Simulation summary

[PET-MAD-S 1.6+D3(BJ) (machine-learned potential)] CdS (space group #186), +1% biaxial strain in the (10-10) plane: total energy per atom referenced to zero strain = 1.138 meV per atom, average in-plane stress (σ_xx + σ_yy)/2 (tensile > 0) = 0.713 GPa
[optB86b-vdW] AuCu3-type Sn3Th: DOS within ~0.2 eV of E_F = 0.771 states/eV per atom, VRH shear modulus G = 32.70 GPa, Young's modulus (Voigt–Reuss–Hill average) = 85.45 GPa, elastic stiffness c11 = 101.2 GPa, elastic stiffness c12 = 59.89 GPa, elastic stiffness c44 = 44.52 GPa
[DFT (PBEsol)] Ru (space group Fm-3m): DOS within ~0.2 eV of E_F = 1.101 states/eV per atom, Fermi velocity averaged over the Fermi surface = 6.672 10⁵ m/s
[PBEsol+D3] Zn2SeTe (space group #31): harmonic average of the effective mass of holes over crystal directions = 0.236 mₑ, VRH shear modulus G = 20.22 GPa, Young's modulus (Voigt–Reuss–Hill average) = 54.34 GPa, Poisson's ratio ν_H in the Hill approximation = 0.344, longitudinal wave speed c_L in a polycrystal = 3.899 km s⁻¹
[r2SCAN meta-GGA] Sc3Si2N3O4 (space group I-4m2): volume per atom = 9.5 A^3/atom
[PET-MAD-S 1.6 (machine-learned potential)] Ge5Si3 (space group #156), +0.5% biaxial strain in the (0001) plane: total energy per atom referenced to zero strain = 0.563 meV per atom, average in-plane stress (σ_xx + σ_yy)/2 (tensile > 0) = 0.838 GPa
[DFT-LDA] Ni4B3 (space group C2/c), -1% biaxial strain in the (001) plane: volume per atom = 8.0 A^3/atom; vs measured: unstrained Ni4B3 (C2/c): volume 8.52 Å³/atom (diffraction)
[DFT (PBE)] stishovite (SiO2) (space group P42/mnm): computed direct band gap = 5.412 eV; vs measured: optical gap 8.75 eV (single crystal, 290 K, optical absorption threshold)
[DFT (PBEsol)] YNaOS (space group P3m1): volume per atom = 24.9 A^3/atom
[DFT (PBEsol)] PtVTe4 (space group #10): lattice parameter along the a axis = 5.676 Å, lattice parameter b = 3.824 Å, c lattice constant = 6.841 Å, density ρ = 8.460 g/cm³, average distance from each atom to its closest neighbor = 2.682 Å, conventional unit-cell parameter β = 91.02 deg
[AM05] Pb4SSeTe2 (space group #69): computed energy band gap = 0.43 eV
[GW (G₀W₀@PBE)] AlGaIn2O6 (space group #187): computed energy band gap = 3.07 eV
[DFT (PBE)] MoV2O8, sheet (remark: doubtful): E_vac − E_CBM = 7.15 eV
[DFT (PBEsol)] Al2GaScO6 (space group #8): density ρ = 4.438 g/cm³, average distance from each atom to its closest neighbor = 1.886 Å, lattice parameter along the a axis = 10.87 Å, lattice parameter b = 2.958 Å, c lattice constant = 6.402 Å, conventional unit-cell parameter β = 105.7 deg
[DFT (PBE)] SiGe (space group Cm), +1.6% biaxial strain in the (001) plane, other dimensions held: total energy per atom referenced to zero strain = 6.376 meV per atom, average in-plane stress (σ_xx + σ_yy)/2 (tensile > 0) = 2.833 GPa
[r2SCAN meta-GGA] TaNb3As2P2 (space group Cm): volume per atom = 16.7 A^3/atom
[WC] GaIn3Se4 (space group #65), +3% uniaxial strain along [001]: computed energy band gap = 0.00 eV
[DFT (PBEsol)] MoTa (space group #65): DOS within ~0.4 eV of E_F = 0.751 states/eV per atom
[DFT (PBEsol)] Zn3HgCdS5 (space group #160), -0.75% biaxial strain in the (11-20) plane: harmonic average of the effective mass of holes over crystal directions = 0.392 mₑ, total energy per atom referenced to zero strain = 0.958 meV per atom, average in-plane stress (σ_xx + σ_yy)/2 (tensile > 0) = -0.834 GPa
[DFT (PBE)] SnSi3 (space group #115), +1% biaxial strain in the (110) plane: strain along the (110) plane normal = -0.801 %
[DFT (PBEsol)] In6P5As (space group Cm), -2% uniaxial strain along [001]: maximum distance from As to its first-shell neighbors = 2.609 Å, average strain perpendicular to the loading direction = 0.579 %
[SevenNet-l3i5 (machine-learned potential)] Co3Rh3W2 (space group #38): minimum optical phonon frequency ω_min at the Γ point (imaginary modes negative) = -37.89 cm⁻¹
[PET-OMat-S (machine-learned potential)] Mo2WNb (space group #35), -1.5% uniaxial strain along [100]: total energy per atom referenced to zero strain = 3.844 meV per atom, uniaxial stress (+ tensile, − compressive) = -5.030 GPa
[DFT (PBEsol)] IrTi7Si8 (space group #6), -0.5% biaxial strain in the (001) plane: lattice parameter along the a axis = 4.916 Å, lattice parameter b = 3.671 Å, c lattice constant = 12.66 Å, density ρ = 5.469 g/cm³, average distance from each atom to its closest neighbor = 2.460 Å, min. Ti–1NN distance = 2.497 Å